As measured, LiGaO2 (Pna21) has a thermal conductivity of 17 W/(m K) (single crystal, 295 K, 3-omega). At the r2SCAN level, α-lithium metagallate (space group R-3m, No. 166) shows a lattice thermal conductivity along a at 300 K by the Boltzmann equation in r2SCAN of 13.20 W/(m K), a lattice thermal conductivity along b at 300 K by the Boltzmann equation in r2SCAN of 13.20 W/(m K), a lattice thermal conductivity along c at 300 K by the Boltzmann equation in r2SCAN of 6.17 W/(m K), a free path beyond which half of the heat is carried at 300 K by the Boltzmann equation in r2SCAN of 18.8 nm, a mean lattice thermal conductivity with one isotope of each element at 300 K by the Boltzmann equation in r2SCAN of 10.98 W/(m K) and a share of the heat-carrying phonons' scattering that is by four-phonon collisions at 300 K by the Boltzmann equation in r2SCAN of 9.7 %.